Simulation summary

Al2ZnGeN4 (I-42m) by r2SCAN => calculated lowest direct bandgap 3.34 eV
Zn2SnSiP4 (I-4) by HSE06 => calculated lowest direct bandgap 2.17 eV, calculated band gap with SOC 1.92 eV
AlGaAg2Te4 (I-4) by HSE06 => calculated lowest direct bandgap 1.64 eV
BiSnO2Cl (I4mm) by HSE06+D3 => calculated lowest direct bandgap 2.35 eV, calculated band gap with SOC 2.00 eV, crystal density 7.36 g/cm^3, decomposition energy (negative if stable) 65 meV per atom
Rb3CuTe2 (R-3c) by HSE06 => calculated lowest direct bandgap 2.85 eV
NaRbTe (P4/nmm) by HSE06+D3 => calculated lowest direct bandgap 3.08 eV, crystal density 3.81 g/cm^3, decomposition energy (negative if stable) -48 meV per atom
Al4MnCdS8 (P-4) by HSE06 => calculated lowest direct bandgap 4.07 eV, calculated band gap with SOC 4.01 eV
ZrCuKS3 (Cmcm) by HSE06 => calculated lowest direct bandgap 1.51 eV; vs lab value: optical gap = 1.4 eV (at an unstated temperature, by diffuse reflectance, on a powder)
In4Se3 (Pnnm) by HSE06 => calculated lowest direct bandgap 0.61 eV, calculated band gap with SOC 0.59 eV; vs lab value: band gap = 0.64 eV (orthorhombic, direct), band gap = 0.65 eV (approximate)
ZnCd2MgS4 (I-4) by HSE06 => calculated lowest direct bandgap 2.94 eV, calculated band gap with SOC 2.93 eV
Cd3Te2S (Imm2) by r2SCAN => calculated lowest direct bandgap 0.99 eV
AlScO3 (P63cm) by HSE06 => calculated lowest direct bandgap 6.34 eV, crystal density 3.90 g/cm^3, decomposition energy (negative if stable) 15 meV per atom; vs lab value: AlScO3 (perovskite, Pnma): density = 4.28 g/cm³
HgCdS2 (P3m1) by HSE06 => calculated lowest direct bandgap 1.14 eV, crystal density 6.08 g/cm^3, decomposition energy (negative if stable) 2 meV per atom
Pb7SeCl12 (R-3) by HSE06 => calculated lowest direct bandgap 3.36 eV, calculated band gap with SOC 2.82 eV
Ba3IrC3N3 (P63/m) by HSE06 => calculated lowest direct bandgap 1.72 eV
BeCd2O3 (Cmc21) by HSE06 => calculated lowest direct bandgap 2.41 eV, crystal density 6.47 g/cm^3, decomposition energy (negative if stable) 60 meV per atom
SnBe2GeP4 (I-4) by HSE06 => calculated lowest direct bandgap 1.83 eV, calculated band gap with SOC 1.58 eV, crystal density 3.73 g/cm^3, decomposition energy (negative if stable) 18 meV per atom
Y2TeS2 (Immm) by HSE06 => calculated lowest direct bandgap 2.84 eV
MgCu2SiS4 (Pmn21) by r²SCANh => calculated lowest direct bandgap 2.97 eV, crystal density 3.42 g/cm^3, decomposition energy (negative if stable) -18 meV per atom; vs lab value: band gap = 3.2 eV (powder, UV/Vis/NIR diffuse reflectance), density = 3.392 g/cm³ (orthorhombic, from X-ray cell)
TaVO5 (Pnma) by r2SCAN => calculated lowest direct bandgap 2.58 eV
Bi3SbO7 (P-1) by HSE06 => calculated lowest direct bandgap 3.73 eV, crystal density 8.61 g/cm^3, decomposition energy (negative if stable) -12 meV per atom; vs lab value: band gap = 2.71 eV (powder, UV-vis diffuse reflectance)
InGeSe3 (R-3) by HSE06 => calculated lowest direct bandgap 1.82 eV, calculated band gap with SOC 1.40 eV
Bi2Ca4O (I4/mmm) by HSE06 => calculated lowest direct bandgap 1.76 eV
AuBiO2 (C2/c) by HSE06 => calculated lowest direct bandgap 2.75 eV, crystal density 8.92 g/cm^3, decomposition energy (negative if stable) 58 meV per atom